Simulation summary

[HSE] titanium dioxide-II: cell volume per atom = 10.1 A^3/atom; vs experimental value: TiO2 (P42/mnm): volume = 10.39 Å³/atom (300 K, diffraction)
[GGA-PBEsol] Rb2NaCrCl6 (Fm-3m), V substituting for Cr, 1 in 4: ΔE_sub = -0.41 eV
[MACE-MPA-0 (machine-learned potential)] rubidium hexaiodostannate (P21/c, monoclinic): formation enthalpy = -1.04 eV/atom
[GGA-PBEsol] Pb5STe4 (C2/m) (remark: without LO-TO splitting): ω_max(Γ) = 158 1/cm
[PET-OMat-S (machine-learned potential)] Mg2Pt3Ga2 (R-3m, rhombohedral), neutral Pt_Mg defect, 28-atom cell, from the pure elements: formation energy E_f = 1.05 eV
[GGA-PBEsol] Fe11Si5 (Pm-3m), Mn substituting for Si (site 1 of 3), 1 in 10: near-Fermi-level density of states (DOS, window half-width ≈ 0.4 eV) = 0.834 states/eV per atom, spin polarization P close to the Fermi level = 41.33 %, M_tot per cell = 27.51 Bohr magnetons, maximum site-projected spin moment = 2.533 Bohr magnetons
[GLLB-SC] Zn2Cd2STe3 (Cmm2): directionally averaged hole effective mass (harmonic mean) = 0.233 m₀
[HISS] (11-20)-oriented CoNiCu2 surface (R3m, rhombohedral), 5.0 Å film: total magnetic moment per atom = 0.71 Bohr magnetons per atom
[GGA-PBEsol] Ru6Co6Cu3Ni (Fmm2, orthorhombic): computed band-gap energy = 0.00 eV
[HISS] BaHf4S8 (R-3m, rhombohedral), Cl_S defect (site 2 of 2), 1 in 16: near-Fermi-level density of states (DOS, window half-width ≈ 0.4 eV) = 0.296 states/eV per atom
[r²SCAN] (100)-oriented Ga4NPAs2 surface (I-42m, tetragonal), 10.6 Å film: γ_surf = 1.30 J m-2
[GGA-PBEsol] Sr2ScPd7P3 (I-4m2, tetragonal), neutral Vac_P defect (5-fold site), 26-atom cell: near-Fermi-level density of states (DOS, window half-width ≈ 0.4 eV) = 0.416 states/eV per atom
[r²SCAN] In6Al2P5As3 (P1, triclinic), neutral Vac_In defect (site 2 of 6), 32-atom cell (remark: doubtful: the moment doesn't fit the electron count, so bands are partly filled on this k-mesh): M_tot per cell = 1.582 Bohr magnetons, maximum site-projected spin moment = 0.382 Bohr magnetons
[PET-OMAD-S (machine-learned potential)] Ga5AlN3As3 (P31m, trigonal): elastic stiffness c44 = 35.50 GPa, Poisson's ratio νH in the Hill approximation = 0.348, empirically estimated Vickers hardness = 4.873 GPa, polycrystalline longitudinal sound velocity = 5.060 km s⁻¹, transverse elastic wave velocity in the polycrystal = 2.445 km s⁻¹, Debye temperature (elastic) = 321.6 K
[GGA-PBEsol] magnesium orthosilicate (Fd-3m, cubic), Mn_Mg defect, 1 in 16: M_tot per cell = 5 Bohr magnetons, maximum site-projected spin moment = 4.199 Bohr magnetons
[HSE] calcium squarate (I41/amd, tetragonal), neutral Vac_C defect (3-fold site), 36-atom cell: greatest distance moved by any host atom = 0.889 Å
[HSE] BaAgBi (P63/mmc, hexagonal), As_Bi defect, 1 in 8: computed ε(lowest unoccupied) − ε(highest occupied) = 0.000 eV
[r²SCAN] Mn3Ru2CoAs3 (Amm2, orthorhombic): near-Fermi-level density of states (DOS, window half-width ≈ 0.2 eV) = 0.418 states/eV per atom, spin polarization P close to the Fermi level = -34.51 %, maximum site-projected spin moment = 3.901 Bohr magnetons
[PET-OMAD-S (machine-learned potential)] SnGe11 (C222, orthorhombic), neutral Vac_Ge defect (site 1 of 5), 24-atom cell, Sn-rich: formation energy E_f = 2.22 eV
[HSE06+D3] MgB2F8 (C2/m), sheet, 2 layers: ionization energy = 12.37 eV
[HSE] (001)-oriented rock-salt thorium monocarbide surface, 5.3 Å film (remark: doubtful: it includes the strain energy of another functional's geometry): γ_surf = 0.78 J m-2
[WC] (11-20)-oriented hcp nickel surface, 7.3 Å film: computed band-gap energy = 0.00 eV; vs experimental value: bulk Ni (phase not stated): band gap = 0 eV (a metal, no gap)
[HSE] Ta2Nb4CN5 (C2/m), (100) surface, 16.9 Å film: near-Fermi-level density of states (DOS, window half-width ≈ 0.2 eV) = 0.230 states/eV per atom
[MACE-MPA-0 (machine-learned potential)] HfTiGe2O8 (Imm2), neutral Ge vacancy (site 1 of 2), 24-atom cell, from the pure elements: formation energy E_f = 9.93 eV